Calculated properties

Mg3Zn3S2Se4 (P3m1), at 4 GPa
functional: DFT-r2SCAN
average electron effective mass: 0.19 m_e

CsTlNaYCl6 (F-43m)
functional: DFT-PBEsol
average volume per atom: 29.4 Å^3/atom

TaNiGa (Cmcm), -3% biaxial strain in the (010) plane, other dimensions held
functional: DFT-r2SCAN
electronic density of states near the Fermi level (within about 0.2 eV): 0.387 states/eV per atom
mean biaxial stress (tension positive): -14.30 GPa

GeSi2O6 (C222)
functional: DFT-r2SCAN
remark: doubtful
hole conductivity effective mass (directional harmonic mean): 3.001 m_e

Ti5In2Sn (I4/mmm)
functional: SevenNet-l3i5 (machine-learned potential)
lowest ω_opt(Γ) (< 0 if imaginary): 82.19 cm⁻¹

Ga4Al2N5Sb (Cm)
functional: DFT-PBEsol
average volume per atom: 13.5 Å^3/atom

O (Pnnm)
functional: HSE06+D3(BJ)
calculated bandgap: 6.07 eV

IrCo3Pt (R3m)
functional: mBEEF
remark: doubtful: it includes the strain energy of another functional's geometry
E_form: -0.05 eV/atom

PtAgCuAl (Pmmm)
functional: PET-OMat-S (machine-learned potential)
E_form: -0.37 eV/atom

In2Ga4SeS5 (Cm)
functional: HSE06+D3(BJ)
calculated bandgap: 1.98 eV

BaAg2SnSe4 (P2)
functional: MACE-MPA-0 (machine-learned potential)
average volume per atom: 28.4 Å^3/atom
measured: BaAg2SnSe4 (I222): volume = 27.81 Å³/atom (298 K, diffraction)

YAlO2S (P4mm), -2.4% biaxial strain parallel to (001)
functional: DFT (LDA)
average volume per atom: 13.6 Å^3/atom

Ti2V2SiGe (I4mm)
functional: GAM
E_form: -0.68 eV/atom

C6Cl4O2 (P21/c), +1.5% biaxial strain in the (001) plane, other dimensions held
functional: GW (G₀W₀@r2SCAN)
calculated bandgap: 4.32 eV

Eu6Pt2Au (P-31m)
functional: DFT-r2SCAN
magnetic moment per atom: 4.74 Bohr magnetons per atom

TiNiPt2AlGa (Pmm2), ordered Pmm2 structure with 0% unlike-atom pairs
functional: DFT-PBEsol
electronic density of states near the Fermi level (within about 0.4 eV): 0.673 states/eV per atom